Simulation summary

## SrRuO3 (I4/mcm), -1.2% uniaxial strain along [110]
DFT (LDA) results
density of states within about 0.2 eV of the Fermi level: 0.771 states/eV per atom
spin polarisation near the Fermi level: -10.03 %
largest spin moment on one atom: 0.662 μB
energy relative to the unstrained cell: 0.918 meV/atom
uniaxial stress, positive in tension: -2.557 GPa
observed: SrRuO3 (Pnma): ordered moment 1.4 μB (for Ru, at a low temperature, by neutron diffraction, on a powder)

## monoclinic Ni$_{2}$PtTiSi$_{4}$ (No. 6), uniaxial [001] strain of +0.75%
DFT-PBEsol results
density of states within about 0.2 eV of the Fermi level: 0.498 states/eV per atom
energy relative to the unstrained cell: 0.316 meV/atom
uniaxial stress, positive in tension: 1.022 GPa

## Sr₂TiRuO₆ (I4/m, tetragonal), same cell size and shape as Sr₂HfRuO₆
DFT-r2SCAN results
density of states within about 0.2 eV of the Fermi level: 0.239 states/eV per atom
spin polarisation near the Fermi level: -100 %
largest spin moment on one atom: 1.454 μB

## CoPt2Ni (Pmmm)
DFT-PBE results
density of states within about 0.2 eV of the Fermi level: 1.142 states/eV per atom
mean Fermi velocity: 3.221 10⁵ m/s
spin polarisation near the Fermi level: -50.53 %
largest spin moment on one atom: 1.938 μB

## orthorhombic IrRu$_{5}$MoW (No. 38), under +2.4% shear between [100] and [001]
DFT (LDA) results
density of states within about 0.2 eV of the Fermi level: 0.865 states/eV per atom
energy relative to the unstrained cell: 5.068 meV/atom
shear stress: 4.852 GPa

## trigonal Nb$_{2}$TaCN$_{2}$ (No. 156)
DFT-PBE results
density of states within about 0.2 eV of the Fermi level: 0.411 states/eV per atom

## hexagonal CrMo$_{2}$VN$_{4}$ (No. 187), under +3.6% shear between [11-20] and [0001]
WC results
density of states within about 0.2 eV of the Fermi level: 0.466 states/eV per atom

## tetragonal ZnCd$_{3}$S$_{2}$Se$_{2}$ (No. 139)
DFT-PBE results
remark: doubtful
density of states within about 0.2 eV of the Fermi level: 0.129 states/eV per atom

## WVS4 (P-6m2)
DFT-PBE results
density of states within about 0.2 eV of the Fermi level: 0.310 states/eV per atom
spin polarisation near the Fermi level: -37.18 %
largest spin moment on one atom: 0.650 μB

## In2AlSb3 (P-3m1)
DFT-PBE results
density of states within about 0.2 eV of the Fermi level: 0.623 states/eV per atom

## tetragonal gadolinium copper oxide (No. 139), (001) biaxial strain, ε = +3%
DFT-PBE results
remark: doubtful
density of states within about 0.2 eV of the Fermi level: 0.150 states/eV per atom
spin polarisation near the Fermi level: 24.40 %

## trigonal PdTeSe (No. 156), (11-20) biaxial strain, ε = -2%
rev-vdW-DF2 results
density of states within about 0.2 eV of the Fermi level: 0.473 states/eV per atom
energy relative to the unstrained cell: 5.693 meV/atom
mean in-plane stress, positive in tension: -2.126 GPa

## trigonal SnGe$_{5}$ (No. 156)
r²SCAN+SOC results
density of states within about 0.2 eV of the Fermi level: 0.034 states/eV per atom

## tetragonal Cd$_{4}$S$_{2}$SeTe (No. 99)
rev-vdW-DF2 results
density of states within about 0.2 eV of the Fermi level: 0.146 states/eV per atom

## tetragonal TiNbSr$_{2}$O$_{6}$ (No. 123), (001) biaxial strain, ε = +4.5%
DFT-r2SCAN results
density of states within about 0.2 eV of the Fermi level: 0.243 states/eV per atom
energy relative to the unstrained cell: 57.34 meV/atom
mean in-plane stress, positive in tension: 14.60 GPa

## L12 Ni$_{3}$Ge, under 2 GPa
SCAN results
remark: doubtful
density of states within about 0.2 eV of the Fermi level: 0.489 states/eV per atom

## hexagonal NbVS$_{4}$ (No. 187), (0001) biaxial strain, ε = -1.2%
rVV10 results
density of states within about 0.2 eV of the Fermi level: 0.596 states/eV per atom
spin polarisation near the Fermi level: -15.98 %
largest spin moment on one atom: 0.802 μB
energy relative to the unstrained cell: 3.367 meV/atom
mean in-plane stress, positive in tension: -2.575 GPa

## cubic Laves phase W$_{2}$Hf
vdW-DF-cx results
density of states within about 0.2 eV of the Fermi level: 0.444 states/eV per atom

## orthorhombic Si$_{3}$C$_{2}$Ge (No. 44), (001) biaxial strain, ε = -2%
DFT-PBE results
density of states within about 0.2 eV of the Fermi level: 0.133 states/eV per atom
mean in-plane stress, positive in tension: -4.342 GPa

## hexagonal rhenium diboride (No. 194), uniaxial [1-100] strain of -2%
DFT-r2SCAN results
density of states within about 0.2 eV of the Fermi level: 0.201 states/eV per atom
energy relative to the unstrained cell: 7.784 meV/atom
uniaxial stress, positive in tension: -13.58 GPa

## AuAlPI (R3m)
DFT-PBE results
density of states within about 0.2 eV of the Fermi level: 0.323 states/eV per atom
mean Fermi velocity: 4.951 10⁵ m/s

## VMoN2 (P-6m2)
TPSS results
density of states within about 0.2 eV of the Fermi level: 0.412 states/eV per atom
mean Fermi velocity: 3.685 10⁵ m/s

## tetragonal MoReO$_{6}$ (No. 99)
DFT-PBEsol results
density of states within about 0.2 eV of the Fermi level: 0.165 states/eV per atom

## monoclinic IrMoGe$_{2}$ (No. 4), (001) biaxial strain, ε = -0.8%
DFT-PBEsol results
density of states within about 0.2 eV of the Fermi level: 0.641 states/eV per atom
energy relative to the unstrained cell: 1.026 meV/atom
mean in-plane stress, positive in tension: -1.383 GPa

## C15 ZrZn2 (Fd-3m)
DFT (LDA) results
density of states within about 0.2 eV of the Fermi level: 1.204 states/eV per atom

## tetragonal tungsten diarsenide (No. 139)
DFT (LDA) results
density of states within about 0.2 eV of the Fermi level: 0.638 states/eV per atom
mean Fermi velocity: 5.781 10⁵ m/s

## tetragonal MnCuAs (No. 129), +3% biaxial strain parallel to (001), zero out-of-plane strain
DFT-PBE results
remark: doubtful
density of states within about 0.2 eV of the Fermi level: 0.288 states/eV per atom

## trigonal NbPCl (No. 156)
PBE+D3(BJ) results
density of states within about 0.2 eV of the Fermi level: 0.764 states/eV per atom
mean Fermi velocity: 3.170 10⁵ m/s

## tetragonal ZnFe$_{2}$LiAs$_{2}$ (No. 99), uniaxial [001] strain of +1%
DFT-PBEsol results
density of states within about 0.2 eV of the Fermi level: 0.603 states/eV per atom
energy relative to the unstrained cell: 0.915 meV/atom
uniaxial stress, positive in tension: 1.584 GPa

## cubic potassium hexachlorotantalate(IV) (No. 225), under 2 GPa
TPSS results
density of states within about 0.2 eV of the Fermi level: 0.704 states/eV per atom

## cubic PbVO3 (Pm-3m)
revPBE results
density of states within about 0.2 eV of the Fermi level: 0.369 states/eV per atom
spin polarisation near the Fermi level: 39.47 %

## hexagonal InPd (No. 187)
LAK results
density of states within about 0.2 eV of the Fermi level: 0.450 states/eV per atom
mean Fermi velocity: 7.815 10⁵ m/s